How well do first-principles methods describe Sr2TcO4 (I4/mmm)?

Lattice constant c: experiment: 12.72 Å (X-ray powder diffraction) | calculated: r2SCAN 12.95 Å
Lattice constant a: experiment: 3.902 Å (X-ray powder diffraction) | calculated: r2SCAN 3.85 Å